First-principles data

AgTaO2(SeO3) [Pbcm]
functional: DFT-r2SCAN
calculated VBM–CBM gap: 2.50 eV

Cs₂MgGeTe₄ [I-42m, #121]
functional: DFT-HSE06
calculated VBM–CBM gap: 1.63 eV

C₈H₁₂N₂O₃ [P-1, #2]
functional: DFT-HSE06
calculated VBM–CBM gap: 4.11 eV

RbNi3(CO3)4 [R32]
functional: r²SCAN+U
calculated VBM–CBM gap: 0.00 eV

Ce3ZnAlS7 [P63]
functional: DFT-HSE06
calculated VBM–CBM gap: 3.13 eV

RbAm₂Cl₈ [C2/m, #12]
functional: DFT-HSE06
calculated VBM–CBM gap: 0.00 eV

Cu2NiSnSe4 [C2]
functional: DFT-r2SCAN
calculated VBM–CBM gap: 0.00 eV
experiment: Cu2NiSnSe4 (I-4): band gap = 1.1 eV (powder, diffuse reflectance)

SrMgRh₄ [F-43m, #216]
functional: DFT-r2SCAN
calculated VBM–CBM gap: 0.00 eV